{"compound": "Pt5Al", "space_group": "P-62m", "system": "(10-10) surface, 16.6 Å film", "method": "r2SCAN+SOC", "remark": "doubtful: it includes the strain energy of another functional's geometry", "surface energy γ [J/m^2]": 2.01}
{"compound": "ZrRhSn", "space_group": "P-62c", "system": "Bi substituting for Sn, 1 in 12", "method": "r2SCAN meta-GGA", "energy of substitution [eV]": 0.88}
{"compound": "tetragonal CaCl2", "method": "r2SCAN meta-GGA", "cell volume per atom [Å³/atom]": 28.5, "measured": "CaCl2 (Pnnm): volume = 28.09 Å³/atom (diffraction)"}
{"compound": "Ti3Co2Cu", "space_group": "P4/mmm", "method": "optB86b-vdW", "magnetic moment per atom [Bohr magnetons per atom]": 0.00}
{"compound": "Fe2ScYCGe2", "space_group": "Cm, #8", "system": "(010) facet, 7.7 Å thick film", "method": "HSE03", "remark": "doubtful", "WF [eV]": 4.08}
{"compound": "Pt5Cr", "space_group": "Amm2, #38", "system": "point defect Mn_Cr, 1/6 substitution", "method": "r2SCAN meta-GGA", "remark": "doubtful", "energy of substitution [eV]": -0.74}
{"compound": "MgSeO4", "space_group": "I-4, #82", "method": "DFT (PBEsol)", "E_form [eV per atom]": -1.44, "measured": "MgSeO4 (phase not stated): formation enthalpy = -968.51 kJ/mol (298 K)"}
{"compound": "GaPt3Sr2Si4", "space_group": "C222, #21", "system": "point defect Ge_Si (site 1 of 3), 1/12 substitution", "method": "r2SCAN meta-GGA", "DOS near E_F (about ±0.4 eV) [states/eV per atom]": 0.350}
{"compound": "ordered Hf0.5Ti0.5GeO4", "space_group": "Pmmm, #47", "system": "point defect S_O (next to 1 Ge and 2 Ti), doped with 3.12% sulfur", "method": "HSE06 hybrid DFT", "theoretical max. energy gap near E_F [eV]": 2.095, "theoretical HOMO-LUMO energy gap ΔE_HL [eV]": 2.095}
{"compound": "Ir3PtGe4", "space_group": "Pm", "system": "neutral Ge interstitial, 32-atom cell, from the pure elements", "method": "vdW-DF-C09", "remark": "doubtful: it includes the strain energy of another functional's geometry", "ΔE_f [eV]": 3.19}
{"compound": "Ba3Pd7In2", "space_group": "C2/m", "system": "Zn substituting for In, 1 in 6", "method": "DFT (PBEsol)", "energy of substitution [eV]": -0.01}
{"compound": "ordered Ta0.75Nb0.25NO", "space_group": "C2, #5", "method": "DFT (PBEsol)", "static relative permittivity": 37.7}
{"compound": "Ga2SeS4", "space_group": "I4/m", "method": "HSE06 hybrid DFT", "calculated density [g cm⁻³]": 3.656, "a-axis length [Å]": 7.131, "c [Å]": 6.192, "mean interatomic distance between selenium and its 3 nearest neighbouring atoms [Å]": 2.512, "mean interatomic distance between sulfur and its 3 nearest neighbouring atoms [Å]": 2.368}
{"compound": "VTi5C2N4", "space_group": "Cm, #8", "system": "point defect W_Ti (site 4 of 5), 1/15 substitution", "method": "DFT (PBEsol)", "energy of substitution [eV]": 3.41}
{"compound": "Ga3Al2P3Sb2", "space_group": "Cm", "system": "neutral Cu interstitial, 30-atom cell", "method": "r2SCAN meta-GGA", "largest displacement of a host atom [Å]": 0.129}
{"compound": "ordered W0.5Mo0.5", "space_group": "Amm2, #38", "system": "(010) facet, 6.7 Å thick film", "method": "r2SCAN meta-GGA", "surface energy γ [J/m^2]": 3.38}